First-principles data

Calculations on Li2MgPb in P63/mmc with WC (remark: without LO-TO splitting) yield a highest zone-center phonon of 351 cm⁻¹. With SevenNet-l3i5 (machine-learned potential), we obtain for Tl2CO in #156 (remark: without LO-TO splitting) a highest zone-center phonon of 451 cm⁻¹. Calculations on FeAl in #221 (uniaxial [001] strain of +1%) with DFT (PBEsol) (remark: without LO-TO splitting) yield a highest zone-center phonon of 360 cm⁻¹. Calculations on Fe4Co3Ni in P4/mmm with MEAM (force field) (remark: without LO-TO splitting) yield a highest zone-center phonon of 284 cm⁻¹. Calculations on cubic Cs3AlF6 in Fm-3m (-1% uniaxial strain along [110]) with DFT (PBEsol) (remark: without LO-TO splitting) yield a highest zone-center phonon of 549 cm⁻¹. Calculations on ZrSnSi2O8 in #6 with rigid-ion Morse (force field) (remark: without LO-TO splitting) yield a highest zone-center phonon of 961 cm⁻¹. Calculations on tetragonal LiH2N with DFT (PBEsol) (remark: without LO-TO splitting) yield a highest zone-center phonon of 3385 cm⁻¹. Experiment gives it a highest zone-centre phonon of 3310 cm⁻¹ (powder, FT-IR transmission). With EAM (force field), we obtain for Ru (+3% equibiaxial strain in (10-10)) (remark: without LO-TO splitting) a highest zone-center phonon of 348 cm⁻¹. Calculations on TlBiCr2O6 in #25 with PET-OMat-S (machine-learned potential) (remark: without LO-TO splitting) yield a highest zone-center phonon of 618 cm⁻¹. Calculations on Pb2HfTiO6 in #99 with MACE-MPA-0+D3(BJ) (machine-learned potential) (remark: without LO-TO splitting) yield a highest zone-center phonon of 738 cm⁻¹. With DFT (LDA), we obtain for NaCl-type InP (same cell size and shape as InAs) (remark: without LO-TO splitting) a highest zone-center phonon of 117 cm⁻¹. In the lab, unstrained InP (zinc blende (B3), F-43m) shows a highest zone-centre phonon of 306.9 cm⁻¹ (confocal micro-Raman). With DFT (PBEsol), we obtain for ZrSiC2 in #160 (+3.6% equibiaxial strain in (0001)) (remark: without LO-TO splitting) a highest zone-center phonon of 747 cm⁻¹. With PET-OMat-S (machine-learned potential), we obtain for BaGa2ZrO6 in #123 (remark: without LO-TO splitting) a highest zone-center phonon of 758 cm⁻¹. Calculations on AlGaPSb in Pm with MACE-MPA-0 (machine-learned potential) (remark: without LO-TO splitting) yield a highest zone-center phonon of 401 cm⁻¹. Calculations on CdZnSeTe in #25 (-0.8% equibiaxial strain in (100)) with DFT (PBE) (remark: without LO-TO splitting) yield a highest zone-center phonon of 177 cm⁻¹. With DFT (PBEsol), we obtain for GeSi2 in #164 (remark: without LO-TO splitting) a highest zone-center phonon of 489 cm⁻¹.